GaScInN3 (space group P2/m, No. 10) was studied in HISS, where its calculated VBM–CBM gap equals 1.65 eV. Within HSE06, Ag2HgSiOTe3 (space group Cm, No. 8) is found to have an enthalpy of formation of -0.43 eV/atom. Mn3Pb (space group P63/mmc, No. 194) was studied in PBEsol, where its lowest q = 0 optical phonon frequency ν_opt (minus sign if imaginary) equals 22.14 cm^-1. In experiments on AuCaSb (P63/mmc), the volume is 23.85 Å³/atom (diffraction). AuCaSb (space group F-43m, No. 216) was studied in PBEsol, where its atomic volume equals 25.1 Å3/atom.